Calculated properties

Within r²SCAN+rVV10, CuScSnS3 (Cmc21) is found to have a cell volume per atom of 19.9 Å3/atom.
Mn2HTeBr (C2) was studied in r²SCAN+rVV10, where its cell volume per atom equals 23.1 Å3/atom.
Within r²SCAN, Li3ScNi2 (Pm) is found to have a cell volume per atom of 16.9 Å3/atom.
Within r²SCAN+U, MnAlZrO5 (Pbam) is found to have a cell volume per atom of 10.1 Å3/atom.
ZrNb2N4 (C2/c) (spin-unpolarized) was studied in r²SCAN, where its cell volume per atom equals 12.4 Å3/atom.
Sn2BiF (P1) was studied in r²SCAN+rVV10, where its cell volume per atom equals 28.2 Å3/atom.
NaSbO3 (I41) was studied in r²SCAN, where its cell volume per atom equals 15.9 Å3/atom. In experiments on NaSbO3 (R-3), the volume is 12.92 Å³/atom (diffraction).
Within r²SCAN, CoAl2 (I4/mmm) is found to have a cell volume per atom of 14.8 Å3/atom.